2H-Se2W, -2.4% biaxial strain parallel to (0001)
functional: r²SCAN+D3(BJ)-ATM
V/N: 20.0 Å3/atom
expt.: unstrained Se2W (P63/mmc): volume 20.26 Å³/atom (diffraction)

HINaRb in P4mm, no. 99, +2% [001] uniaxial strain
functional: PBE+D3
V/N: 34.2 Å3/atom

cubic BaTiO3 in Pm-3m, -1.5% biaxial strain in the (110) plane
functional: DFT-PBE
V/N: 12.7 Å3/atom
expt.: unstrained BaTiO3 (Pm-3m): volume 12.86 Å³/atom (diffraction)

Ag2NaS4Sb in I-42m, no. 121, under 2 GPa pressure
functional: DFT-PBE
V/N: 24.8 Å3/atom

hexagonal InGaO3 in P63/mmc
functional: DFT-PBEsol
V/N: 11.6 Å3/atom
expt.: volume 11.42 Å³/atom (diffraction)

ZrNbN2 in P4/mmm, +2% uniaxial strain along [001]
functional: rev-vdW-DF2
V/N: 11.5 Å3/atom

Ge3S4Sn in Cm, no. 8
functional: DFT-PBEsol
V/N: 20.3 Å3/atom

Hg3SSe2 in P-3m1, no. 164
functional: PET-MAD-S 1.6 (machine-learned potential)
V/N: 23.0 Å3/atom